DFT results

CsCeS2 in R-3m
functional: DFT-PBEsol
cell volume per atom: 30.0 Å³ per atom

Y5Ir2 in C2/c
functional: DFT (r2SCAN)
cell volume per atom: 26.4 Å³ per atom

BaLiBiTe3 in P21/m
functional: SOGGA
cell volume per atom: 32.9 Å³ per atom

tetragonal GeS2 in I-42d
functional: r2SCANh
cell volume per atom: 23.9 Å³ per atom
observed: volume 22.88 Å³/atom (diffraction)

BaAuGe2 in Cmcm
functional: SevenNet-0 (machine-learned potential)
cell volume per atom: 25.4 Å³ per atom

CuAgIn2Te4 in Pm
functional: DFT (r2SCAN)
cell volume per atom: 32.3 Å³ per atom

Hf4Zr4Mo3WIr4 in P-43m
functional: DFT (LDA)
cell volume per atom: 16.9 Å³ per atom

LaScPtNiZn4 in Amm2
functional: DFT-PBEsol
cell volume per atom: 17.4 Å³ per atom